Simulation summary

Task: estimate the r2SCAN result for B2 nickel monoaluminide (at 5 GPa).
Answer: lattice constant a 2.836 Å, density 6.235 g/cm³, mean distance to the nearest neighbour 2.456 Å, shortest distance from Ni to its first shell of neighbours 2.456 Å, longest distance from Ni to its first shell of neighbours 2.456 Å and change in volume -2.633 %
Measurements on NiAl (Pm-3m) at ambient pressure find a = 2.88 Å and a density of 5.86 g/cm³.

Task: estimate the PBE result for Cd$_{2}$MnRh (Fm$\bar{3}$m).
Answer: lattice constant a 6.502 Å, density 9.245 g/cm³ and mean distance to the nearest neighbour 2.816 Å

Task: estimate the LDA result for Co3Cu2 (Immm) (+0.8% uniaxial strain along [100]).
Answer: lattice constant a 2.454 Å, lattice constant b 3.493 Å, lattice constant c 12.12 Å, density 9.711 g/cm³, mean distance to the nearest neighbour 2.415 Å and shortest distance from Cu to its first shell of neighbours 2.408 Å

Task: estimate the PBEsol result for GeIn$_{2}$O$_{7}$Si (Cm) (-1% biaxial strain in the (001) plane).
Answer: lattice constant a 6.515 Å, lattice constant b 8.659 Å, lattice constant c 4.881 Å, density 5.442 g/cm³, mean distance to the nearest neighbour 1.760 Å and shortest distance from Si to its first shell of neighbours 1.608 Å

Q: What does PBEsol give for TiCuAl2 (R3m)?
A: The lattice constant a is 2.781 Å, the lattice constant c is 26.61 Å, the density is 4.621 g/cm³ and the mean distance to the nearest neighbour is 2.661 Å.

Task: estimate the PBE result for zinc silicon nitride (R$\bar{3}$m).
Answer: lattice constant a 2.844 Å, lattice constant c 15.09 Å, density 5.727 g/cm³, mean distance to the nearest neighbour 2.003 Å, shortest distance from Si to its first shell of neighbours 1.928 Å and longest distance from Si to its first shell of neighbours 1.928 Å

Task: estimate the PBE+D3(BJ) result for ordered Hf$_{0.5}$Zr$_{0.5}$Se$_{1.25}$Te$_{0.75}$ (Pm) (-1.2% biaxial strain in the (100) plane).
Answer: lattice constant a 9.166 Å, lattice constant b 3.723 Å, lattice constant c 8.996 Å, density 7.130 g/cm³, mean distance to the nearest neighbour 2.712 Å and shortest distance from Zr to its first shell of neighbours 2.662 Å

Q: What does PBE give for BiCaI (Fmmm)?
A: The lattice constant a is 7.183 Å, the lattice constant b is 9.675 Å, the lattice constant c is 11.97 Å, the density is 6.005 g/cm³, the mean distance to the nearest neighbour is 3.152 Å and the shortest distance from Bi to its first shell of neighbours is 3.101 Å.

Task: estimate the PBE+D3(BJ) result for ordered MoS$_{1.5}$Se$_{0.5}$ (R3m) (-3% biaxial strain in the (0001) plane).
Answer: lattice constant a 3.089 Å, lattice constant c 36.99 Å, density 5.983 g/cm³, mean distance to the nearest neighbour 2.403 Å, shortest distance from S to its first shell of neighbours 2.377 Å and longest distance from S to its first shell of neighbours 2.387 Å

Q: What does PBE give for marcasite-type osmium diphosphide (Pnnm) (-0.8% uniaxial strain along [010])?
A: The lattice constant a is 5.142 Å, the lattice constant b is 5.889 Å, the lattice constant c is 2.949 Å, the density is 9.378 g/cm³, the mean distance to the nearest neighbour is 2.282 Å and the shortest distance from Os to its first shell of neighbours is 2.349 Å.
In experiments on OsP2 (Pnnm), a = 5.084, b = 5.874, c = 2.904 Å (single crystal, 120 K, single-crystal X-ray diffraction, on the paper's own axes). In experiments on unstrained OsP2 (Pnnm), the density is 9.531 g/cm³ (300 K).

Task: estimate the PBEsol result for SSb$_{2}$ (Cmce) (at 4 GPa).
Answer: lattice constant a 3.728 Å, lattice constant b 13.47 Å, lattice constant c 10.93 Å, density 6.669 g/cm³, mean distance to the nearest neighbour 2.649 Å and shortest distance from Sb to its first shell of neighbours 2.530 Å

Q: What does PBEsol give for ordered Cd$_{0.5}$Zn$_{0.5}$WO$_{4}$ (P2) (at 20 GPa)?
A: The lattice constant a is 4.680 Å, the lattice constant b is 5.569 Å, the lattice constant c is 4.869 Å, the density is 8.813 g/cm³, the mean distance to the nearest neighbour is 1.862 Å and the shortest distance from Zn to its first shell of neighbours is 1.975 Å.